Calculated properties

DFT-LDA run on MgCdS2 [P3m1], neutral S interstitial, 36-atom cell, from the pure elements finished: energy of formation = 1.21 eV
DFT-LDA run on HfTaNbC3 [P-3m1] finished: electronic density of states near the Fermi level (within about 0.4 eV) = 0.279 states/eV per atom
GGA-PBEsol run on pyrite-type platinum diantimonide(1 1 1) surface, 3.7 Å thick film (remark: doubtful: the cells may differ in a second way, such as a distortion that only some of them made, so their differences needn't come from the stated change) finished: average nearest-neighbour interatomic distance = 2.789 angstrom, film thickness t from the outermost nuclear positions = 1.814 angstrom, minimum distance between any two atoms = 2.789 angstrom
GGA-PBE run on Ba2LaTaO6 [C2/m] finished: theoretical minimum direct energy gap = 3.768 eV
SevenNet-0 (machine-learned potential) run on CaZn2Si2 [Imm2] finished: volume = 18.5 Å³/atom
PET-OMat-S (machine-learned potential) run on TiZr2Hf2N5 [Immm, #71] finished: E_form = -1.78 eV per atom
r2SCAN meta-GGA run on Si3Ge2C [Pm] finished: electronic density of states near the Fermi level (within about 0.4 eV) = 0.101 states/eV per atom
rev-vdW-DF2 run on Sn3GeSe4 [Cm], sheet, 2 layers (remark: doubtful) finished: ionization potential (IP) = 3.87 eV
GGA-PBE run on MoSTe, two-dimensional crystal (remark: doubtful: it includes the strain energy of another functional's geometry) finished: E_form = -0.55 eV per atom
GGA-PBE run on HgKSb [P-6m2, #187], Ag replacing Hg (Ag_Hg), 1/8 substitution (remark: doubtful) finished: electronic density of states near the Fermi level (within about 0.4 eV) = 0.194 states/eV per atom
MACE-MPA-0 (machine-learned potential) run on gallium monoselenide(10-10) surface [P63/mmc, #194], 9.8 Å thick film finished: surface energy = 0.23 J/m²
HSE06@PBE run on gamma-YDS(0 1 0) surface, 16.2 Å thick film finished: ionization potential (IP) = 7.74 eV
GGA-PBE run on dimanganese arsenide, (100) slab, thickness ≈ 7 Å finished: electronic density of states near the Fermi level (within about 0.2 eV) = 0.706 states/eV per atom, spin polarization around the Fermi energy = 0.18 %, maximum local spin moment = 2.901 Bohr magnetons
GGA-PBEsol run on rock-salt europous oxide finished: net magnetization = 3.44 μB per atom [measured: saturation moment per atom 3.45 μB]
GGA-PBEsol run on zinc-blende ZnS [F-43m] finished: volume = 19.1 Å³/atom [measured: volume 19.09 Å³/atom (diffraction)]
r2SCAN meta-GGA run on reidite (ZrSiO4) [I41/a], N substituting for O, 3.12% N finished: net magnetic moment of the simulation cell (spin only) = 1 Bohr magnetons, maximum local spin moment = 0.535 Bohr magnetons